Computed values

Task: estimate the LDA result for PbSi₆C (P4̄2m).
Answer: volume 18.4 Å3/atom

Task: estimate the WC result for nickel ditelluride (NiTe₂) (Pa3̄).
Answer: volume 21.5 Å3/atom
In the lab, NiTe2 (P-3m1) shows a volume of 22.94 Å³/atom (diffraction).

Q: What does rev-vdW-DF2 give for PtPdF₆ (R3̄)?
A: The volume is 13.1 Å3/atom.
When it is measured, the volume is 13.11 Å³/atom (diffraction).

Task: estimate the vdW-DF3-opt1 result for bismuth diselenide (BiSe₂) (Ibam).
Answer: volume 27.8 Å3/atom

Task: estimate the r2SCAN+SOC result for Mg3Zn3S4Te2 (P3m1).
Answer: volume 24.2 Å3/atom

Task: estimate the r2SCAN result for PdLaSi (P6̄m2) (-1.2% uniaxial strain along [1-100]).
Answer: volume 22.5 Å3/atom

Task: estimate the PBEsol+D3(BJ) result for Ga₂BAs₃ (I4̄m2).
Answer: volume 19.1 Å3/atom

Q: What does r2SCAN give for Ni₂BaSi (R3̄m)?
A: The volume is 19.7 Å3/atom.

Task: estimate the MS-B86bl result for β-MgAgSb.
Answer: volume 22.2 Å3/atom
Measurements on MgAgSb (I-4c2) find a volume of 22.27 Å³/atom (diffraction).

Task: estimate the r2SCAN result for SnPb3STeSe2 (Pmm2) (+2% uniaxial strain along [100]).
Answer: volume 30.2 Å3/atom

Q: What does MACE-MPA-0 (machine-learned potential) give for CaNa₂GeCl₆ (R3) (at 0.5 GPa)?
A: The volume is 26.2 Å3/atom.

Q: What does BEEF-vdW give for Ti₃S₂Se₄ (P3m1) (-1% biaxial strain in the (0001) plane)?
A: The volume is 22.7 Å3/atom.